DFT results

Task: estimate the HSE06 result for GaAlO3 [R3c].
Answer: mean atomic volume 9.0 A^3/atom

Q: What does LDA give for rhombohedral Zr2AgAl3 [R-3m] (remark: doubtful: it includes the strain energy of another functional's geometry)?
A: The ΔE_f is -0.49 eV per atom.

Task: estimate the PET-OMAD-S (machine-learned potential) result for monoclinic Sr2CaPbS4 [P2/m].
Answer: bulk modulus B 54 GPa

Q: What does LDA give for cubic Fe3Se4 [Fd-3m] (remark: not the ground state)?
A: The total magnetic moment per atom is 0.12 μ_B/atom.
Experiment gives Fe3Se4 (C2/m) a saturation moment per atom of 0.1671 μB (powder, experimental value quoted from Tewari 2020).

Q: What does r²SCAN give for TaMo4 [I4/m]?
A: The electronic DOS in a window of about ±0.2 eV centered on the Fermi energy is 0.449 states/eV per atom.

Q: What does HSE06 give for orthorhombic ordered Si0.5Sn0.5 [Imm2] (-4.5% uniaxial strain along [001], other dimensions held)?
A: The computed bandgap is 0.20 eV.

Q: What does PBEsol give for orthorhombic ordered Rb0.5K0.5AuSe0.5S0.5 [Amm2] (+1% biaxial strain in the (001) plane) (remark: without LO-TO splitting)?
A: The ω_max(Γ) is 327 cm-1.

Q: What does PBEsol give for cubic HfZr3O [Pm-3m]?
A: The electronic DOS in a window of about ±0.2 eV centered on the Fermi energy is 0.752 states/eV per atom, the G_VRH is 72.16 GPa, the VRH-averaged elastic modulus E is 184.8 GPa, the c11 is 218.2 GPa, the c12 is 101.6 GPa and the c44 is 83.22 GPa.

Task: estimate the PBEsol result for orthorhombic HfMoSi4C6 [Pmm2].
Answer: bulk modulus B 210 GPa

Task: estimate the mBEEF result for hexagonal ordered RbCd0.5Hg0.5Sb [P-6m2].
Answer: ΔE_f -0.51 eV per atom

Task: estimate the HISS result for tetragonal WRh2Al [I4/mmm].
Answer: electronic DOS in a window of about ±0.2 eV centered on the Fermi energy 0.722 states/eV per atom and average v_F 3.320 10⁵ m/s

Q: What does rVV10 give for HfSnS3Se [Pm]?
A: The bulk modulus B is 35 GPa.

Task: estimate the LDA result for orthorhombic Pb3SnS2Se2 [Cmmm].
Answer: G_VRH 35.14 GPa, VRH-averaged elastic modulus E 88.64 GPa, isotropic Poisson ratio (VRH) 0.261, longitudinal acoustic velocity (polycrystalline average) 3.721 km/s, isotropic aggregate V_S 2.115 km/s and Debye temperature (elastic) 238.1 K

Task: estimate the SG4 result for monoclinic MgBe2SeS2 [Cc] (-1.2% uniaxial strain along [001]).
Answer: lowest q = 0 optical phonon frequency ν_opt (minus sign if imaginary) 83.56 cm-1

Q: What does mTASK give for monoclinic RbCN?
A: The computed bandgap is 7.91 eV.

Task: estimate the r²SCAN result for monoclinic K2YInO4 [P2/m].
Answer: electron effective mass m* 0.36 m0